| Compound | Symmetry | System | Method | Remark | Result | measured |
|---|---|---|---|---|---|---|
| SrO | P63/mmc | started as wurtzite | N12 | - | energy relative to the rock-salt phase 53.44 meV atom⁻¹ | - |
| Cu10AgAu | C2/m | - | LDA (VWN) | - | density of states within about 0.4 eV of the Fermi energy 0.305 states/eV per atom | - |
| K2TeO3 (potassium tellurate(IV)) | #150 | - | r2SCAN+D3(BJ) | - | average electron effective mass 1.15 m_0 | - |
| Zr2MoPd | P4/mmm | - | DFT-PBEsol | - | bulk modulus B 158 GPa | - |
| PbHg5S2Te4 | #156 | - | DFT-r2SCAN | - | mean atomic volume 33.8 Å^3/atom | - |
| MgZn2Ga3 | #65 | - | DFT-r2SCAN | - | bulk modulus B 66 GPa | - |
| BaAgGe | #129 | - | SOGGA | - | formation energy -0.38 eV atom⁻¹ | - |
| ordered Ba0.25Sr0.75S | #123 | - | GLLB-SC | - | average electron effective mass 0.48 m_0 | - |
| TiZrGe | #46 | - | DFT-PBEsol | - | lowest zone-center optical phonon frequency (negative if imaginary) 123.4 cm^-1; EPC constant λ 0.252; electronic MFP λe (T = 300 K) 6.995 nm | - |
| VRh3 | Pm-3m | -1.5% uniaxial strain along [111] | DFT-HSE06 | - | calculated energy gap 0.00 eV | - |
| YGaAl3N5 | #44 | biaxial ε∥ = +1.5%, (100) plane | r2SCAN+D3(BJ) | - | calculated energy gap 2.39 eV | - |
| MnZnS2 | #115 | - | LDA+U | - | directionally averaged hole effective mass (harmonic mean) 0.749 m_0; isotropic shear modulus μ (Hill approximation) 18.43 GPa; VRH-averaged elastic modulus E 46.55 GPa; largest normal-mode wavenumber at the simulation cell's Brillouin-zone center 316.8 cm^-1; maximum site-projected spin moment 4.326 μ_B; Poisson's ratio (Hill) 0.263 | - |
| beta-TaNO | #14 | - | DFT-r2SCAN | - | static relative permittivity 25.2 | - |
| PtGe2 (platinum digermanide) | #58 | biaxial ε∥ = -1%, (001) plane | DFT-PBEsol | without LO-TO splitting | highest phonon wavenumber at q = 0 (without LO–TO splitting) 258 cm^-1 | - |
| Ba2In6BiSb | #38 | - | HISS | - | calculated energy gap 0.00 eV | - |
| W2ZnSe4 | #227 | - | DFT-r2SCAN | - | mean atomic volume 20.9 Å^3/atom | - |
| NbCo2Ti | #225 | - | DFT-r2SCAN | without LO-TO splitting | highest phonon wavenumber at q = 0 (without LO–TO splitting) 260 cm^-1 | - |
| Ag2Cu3Al3 | R32 | - | DFT-PBEsol | - | density of states within about 0.2 eV of the Fermi energy 0.320 states/eV per atom | - |
| ceria (ceric oxide) | #225 | biaxial ε∥ = +2%, (001) plane | DD-r2SCANH | - | calculated energy gap 3.07 eV | unstrained CeO2 (fluorite, Fm-3m): band gap = 3.2 eV (single crystal, UV-visible absorption) |
| La3ScS6 | #156 | - | PET-OMAD-S+D3(BJ) (machine-learned potential) | - | isotropic shear modulus μ (Hill approximation) 15.90 GPa; VRH-averaged elastic modulus E 44.08 GPa; stiffness matrix element C11 90.82 GPa; stiffness matrix element C12 65.27 GPa; stiffness matrix element C13 56.43 GPa; stiffness matrix element C33 64.69 GPa | - |
| TlClBr2 | #1 | - | r2SCAN+D3(BJ) | doubtful | directionally averaged hole effective mass (harmonic mean) 1.869 m_0 | - |
| Ti2Ru3Sn | P-3m1 | - | DFT-PBEsol | doubtful: the gap is so narrow that the bands may be inverted | directionally averaged hole effective mass (harmonic mean) 0.257 m_0 | - |
| TaPd | #123 | - | HSEsol | - | calculated energy gap 0.00 eV | - |
| Co2Sn2Ge | #164 | same cell size and shape as Co2Al2Ge | TPSS | - | calculated energy gap 0.00 eV | - |